DFT results

[r2SCAN+rVV10] Mg2Ga4O2S5Cl2 (space group P3m1): net magnetic moment = 0.00 μB per atom
[r2SCAN] Mn₄SiBi₂ (space group I4/mcm): density = 8.26 g/cm³, cohesive energy = 3.21 eV/atom, states at Fermi level = 0.508 per eV per atom
[HSE06] AgBr (space group Cmcm): calculated least direct gap = 2.71 eV [measured: AgBr (phase not stated): smallest direct gap = 4.44 eV (4.2 K, exciton peak plus binding energy, optical absorption)]
[HSE06] Mg₄TcN₅ (space group I4̄): calculated least direct gap = 2.64 eV, calculated band gap with spin-orbit coupling = 2.62 eV, density = 3.41 g/cm³, energy above competing phases = 68 meV/atom
[r2SCAN] NiAu₂Ga₄Ge₂ (space group P3̄m1), (011̄1)-oriented surface, slab: large: adsorption energy of COOH by r2SCAN = -0.58 eV, adsorption energy of HCOO by r2SCAN = -1.58 eV, adsorption energy of COOH less that of HCOO by r2SCAN = 1.000 eV
[PBEsol] PtAlSi (space group F-43m), (110) surface: work function = 4.80 eV
[HSE06] InTa₄Te₈ (space group R3m): calculated band gap = 0.70 eV
[r2SCAN] Al₂Cr₃O₁₂ (space group Pbcn): calculated band gap = 2.67 eV
[r2SCAN+rVV10] CeTi₂O₆ (space group C2/m): formation energy = -3.50 eV per atom [measured: formation enthalpy = -2949 kJ/mol (298 K, oxide melt drop solution calorimetry)]
[HSE06] K₂PdS (space group Cmme): calculated band gap = 2.10 eV
[r2SCAN+rVV10] Cs3SiB11H2 (space group C2/m): share of the equilibrium shape on its main form of face = 83 %
[r2SCAN] BeGa2Se4 (space group I-4): electronic permittivity by r2SCAN = 6.74
[r2SCAN] CrSeS (space group Imma): formation energy = -0.67 eV per atom
[r2SCAN] Ni₇Cu₅ (space group P6₃) (remark: the magnetic order is undecided): net magnetic moment = 0.00 μB per atom
[r2SCAN] Ga3RhO6 (space group P21/c): net magnetic moment = 0.00 μB per atom
[r2SCAN] CaSi₄O₉ (space group P2₁/c): volume = 14.1 Å³ per atom